Computed values

Q: What does Boltzmann equation in PET-MAD, on a structure that the potential relaxed and DFT didn't give for S₃Sc₂ [Fddd] (temperature: 300)?
A: The mean lattice thermal conductivity at 300 K by the Boltzmann equation in a learned potential is 5.50 W/(m K), the lattice thermal conductivity in its best direction at 300 K by the Boltzmann equation in a learned potential is 5.95 W/(m K), the lattice thermal conductivity in its worst direction at 300 K by the Boltzmann equation in a learned potential is 4.91 W/(m K), the ratio of the best direction's lattice thermal conductivity to the worst's at 300 K by the Boltzmann equation in a learned potential is 1.21, the mean lattice thermal conductivity with one isotope of each element at 300 K by the Boltzmann equation in a learned potential is 5.52 W/(m K) and the mean width of the phonons, as a share of their frequency, at 300 K by the Boltzmann equation in a learned potential is 1.08 %.

Task: estimate the Boltzmann equation in PET-MAD, on a structure that the potential relaxed and DFT didn't result for CdHg₂Te₄Zn [I-42m] (temperature: 300).
Answer: mean lattice thermal conductivity at 300 K by the Boltzmann equation in a learned potential 1.39 W/(m K), lattice thermal conductivity in its best direction at 300 K by the Boltzmann equation in a learned potential 1.50 W/(m K), lattice thermal conductivity in its worst direction at 300 K by the Boltzmann equation in a learned potential 1.18 W/(m K), ratio of the best direction's lattice thermal conductivity to the worst's at 300 K by the Boltzmann equation in a learned potential 1.27, mean lattice thermal conductivity with one isotope of each element at 300 K by the Boltzmann equation in a learned potential 1.40 W/(m K) and mean width of the phonons, as a share of their frequency, at 300 K by the Boltzmann equation in a learned potential 4.01 %

Task: estimate the Boltzmann equation in PET-MAD, on a structure that the potential relaxed and DFT didn't result for InGa3N4 [I-42m] (temperature: 300).
Answer: mean lattice thermal conductivity at 300 K by the Boltzmann equation in a learned potential 76.20 W/(m K), lattice thermal conductivity in its best direction at 300 K by the Boltzmann equation in a learned potential 79.16 W/(m K), lattice thermal conductivity in its worst direction at 300 K by the Boltzmann equation in a learned potential 70.28 W/(m K), ratio of the best direction's lattice thermal conductivity to the worst's at 300 K by the Boltzmann equation in a learned potential 1.13, mean lattice thermal conductivity with one isotope of each element at 300 K by the Boltzmann equation in a learned potential 84.41 W/(m K) and mean width of the phonons, as a share of their frequency, at 300 K by the Boltzmann equation in a learned potential 0.20 %
Experimentally, In0.25Ga0.75N (alloy, P63mc) has a thermal conductivity of 2.8 W/(m K) (film, 608 nm, 295 K, time-domain thermoreflectance).

Task: estimate the Boltzmann equation in PET-OMat, on a structure that the potential relaxed and DFT didn't result for FeO₄Ta [Cmmm] (temperature: 300, grain: 20).
Answer: mean lattice thermal conductivity at 300 K by the Boltzmann equation in a learned potential 12.34 W/(m K), lattice thermal conductivity in its best direction at 300 K by the Boltzmann equation in a learned potential 20.06 W/(m K), lattice thermal conductivity in its worst direction at 300 K by the Boltzmann equation in a learned potential 5.69 W/(m K), ratio of the best direction's lattice thermal conductivity to the worst's at 300 K by the Boltzmann equation in a learned potential 3.53, mean lattice thermal conductivity with one isotope of each element at 300 K by the Boltzmann equation in a learned potential 12.36 W/(m K) and mean width of the phonons, as a share of their frequency, at 300 K by the Boltzmann equation in a learned potential 2.76 %